pyrochlore Mn2Lu2O7 | HSE03 | maximum spin magnetic moment on a single atom 2.672 Bohr magnetons
HfGe3O8 (#111) | PBEsol (remark: without LO-TO splitting) | highest-frequency Γ mode without LO–TO splitting 818 cm-1
Cu4Au3 (#44), -2% biaxial strain in the (001) plane | PBEsol | DOS within ~0.2 eV of E_F 0.283 states/eV per atom | E_strained − E_unstrained 5.754 meV per atom
H-LaBO3, -1% uniaxial strain along [001] | PBE+D3 | directional harmonic mean hole mass ⟨1/m_h*⟩⁻¹ 1.429 m0 | E_strained − E_unstrained 0.257 meV per atom | uniaxial stress (tension positive) -0.654 GPa
PtGe3S2Se2 (#44) | MACE-MPA-0 (machine-learned potential) | volume per atom 21 Å^3/atom
CrAgS2 (#160), -2% uniaxial strain along [0001] | r2SCAN | a-axis length 3.553 angstrom | unit cell dimension c 19.95 angstrom | volumetric mass density 5.115 g/cm^3 | mean nearest-neighbour distance 2.400 angstrom | minimum distance from Cr to its nearest neighbors 2.387 angstrom | longest Cr–X distance (X = first-shell neighbor) 2.446 angstrom [observed: unstrained CrAgS2 (rhombohedral, R3m): a = 3.498, c = 20.537 Å (300 K, hexagonal setting, neutron powder diffraction)]
WO3 (#221), +2.4% uniaxial strain along [111] | GW (G0W0 from PBEsol) | calculated E_gap 1.1 eV [observed: unstrained WO3 (monoclinic I (γ), P21/c): band gap = 2.71 eV (quasi-cubic-like crystals, nearly equal {002}, {200}, {020} facets)]
VMoSe4 (P21/m) | PBE+D3(BJ) | magnetic moment per atom 0.1 μB/atom
tetragonal SrZrO3 (I4/mcm), -1% uniaxial strain along [110] | PBE | mean lateral strain ε_lat 0.189 %
Co3PtGeSi3 (#6) | MACE-MPA-0 (machine-learned potential) | volume per atom 13 Å^3/atom
Ni6PtFe (#123) | PET-OMat-S (machine-learned potential) | G_VRH 89.20 GPa | VRH Young's modulus 231.9 GPa | stiffness matrix element C11 264.7 GPa | stiffness matrix element C12 157.9 GPa | stiffness matrix element C13 155.5 GPa | stiffness matrix element C33 270.1 GPa
SnRh2Ir (#139) | PBEsol | DOS within ~0.2 eV of E_F 1.182 states/eV per atom | average Fermi velocity 2.181 10⁵ m/s
Ba2ScNbO6 (Pmm2), +2.4% biaxial strain in the (010) plane | HSE06 | calculated E_gap 2.8 eV
ThCr2Si2-type Ni2KSe2 (I4/mmm) | SevenNet-l3i5 (machine-learned potential) | ΔE_f -0.5 eV atom⁻¹
AgRu3S3 (#176) | PET-MAD-S 1.6 (machine-learned potential) | G_VRH 21.30 GPa | VRH Young's modulus 57.99 GPa | stiffness matrix element C11 95.02 GPa | stiffness matrix element C12 47.68 GPa | stiffness matrix element C13 31.82 GPa | stiffness matrix element C33 254.3 GPa
ordered SnS0.75Se1.25 (#8), +2% biaxial strain in the (100) plane, other dimensions held | PBE+D3(BJ) (remark: doubtful) | electron effective mass 0.32 m0